When Sr₂GaSbO₆ [I4/m] is calculated with HSE, the computed band gap is 3.24 eV. As measured, it has a band gap of 3.52 eV (powder, 295 K, diffuse reflectance).